CuHf9Re4 [P63/mmc] | r2SCAN | magnetic moment: 0.00 μB per atom
La2MnNi9 [Cmmm] | r2SCAN | magnetic moment: 0.54 μB per atom
BaCl6Cs2Eu [P21/c] | PBE | magnetic moment: 0.70 μB per atom
Br4CoLi2 [Cmmm] | r2SCAN+U | magnetic moment: 0.00 μB per atom
Ag3TaS4 [P-43n] | r2SCAN | magnetic moment: 0.00 μB per atom
CsPd3PbS2 [R-3m] | r2SCAN | magnetic moment: 0.12 μB per atom
TlSbB2O6 [Cc] | r2SCAN | magnetic moment: 0.00 μB per atom
PdPt2Zn [Cmmm] | r2SCAN | magnetic moment: 0.00 μB per atom
beta-KTe [P63/mmc] | r2SCAN+rVV10 | magnetic moment: 0.00 μB per atom
Mg2Ni3O8 [R-3m] | r2SCAN+U | magnetic moment: 0.00 μB per atom
Ni2S4Si [P4/nmm] | r2SCAN+rVV10 | magnetic moment: 0.00 μB per atom
CsF3Mg [R-3m] | r2SCAN | magnetic moment: 0.00 μB per atom
AcCuNb2O7 [P4/mmm] | r2SCAN | magnetic moment: 0.00 μB per atom
GdClF2 [Cmcm] | r2SCAN (remark: the magnetic order is undecided) | magnetic moment: 1.75 μB per atom
LiAlSi2O6 [C222] | r2SCAN | magnetic moment: 0.00 μB per atom
SrCO3 [R32] | HSE06 | magnetic moment: 0.00 μB per atom
BReSi2W4 [I4/mcm] | r2SCAN | magnetic moment: 0.00 μB per atom
BeCu2S2 [C222] | HSE06 | magnetic moment: 0.00 μB per atom
Gd3Nb2B10 [P6/mmm] | PBE | magnetic moment: 0.00 μB per atom
P14Se6 [P1] | r2SCAN+D4 | magnetic moment: 0.00 μB per atom
Ba3Mn2O8 [R-3m] | PBE | magnetic moment: 0.00 μB per atom
IrKO6Rb2 [Fm-3m] | r2SCAN | magnetic moment: 0.00 μB per atom
Lu2NiMnO6 [P21/c] | r2SCAN+U | magnetic moment: 0.50 μB per atom; vs measured: saturation moment per atom 0.52 μB (2.5 K, magnetometry)
Nb3W [Pm-3n] | PBE | magnetic moment: 0.00 μB per atom
Au2GdMg [P4/mmm] | PBE | magnetic moment: 1.80 μB per atom
Cr2LiMnO6 [R3] | r2SCAN | magnetic moment: 0.00 μB per atom
BBe9Ni2 [R3m] | r2SCAN | magnetic moment: 0.00 μB per atom
PdTh2 [I4/mcm] | r2SCAN | magnetic moment: 0.00 μB per atom
LiNa5O7Si2 [P1] | r2SCAN | magnetic moment: 0.00 μB per atom
H2Mn2O5S [Pnma] | r2SCAN+U | magnetic moment: 0.00 μB per atom
Li4O12Pt5 [C2/c] | r2SCAN | magnetic moment: 0.00 μB per atom
AuCsHg [Cmcm] | r2SCAN | magnetic moment: 0.00 μB per atom